Computed values

## MnBi (P63/mmc), (11-20) in-plane biaxial strain of -2.25%, no out-of-plane cell relaxation
PBE results
density of states within about 0.2 eV of the Fermi level: 0.471 states/eV per atom
mean Fermi velocity: 5.391 10⁵ m/s
spin polarisation near the Fermi level: -1.27 %
largest spin moment on one atom: 3.577 μB
measured: MnBi (P63/mmc): ordered moment 3.9 μB (for Mn, at 5 K, by neutron diffraction, on a single crystal)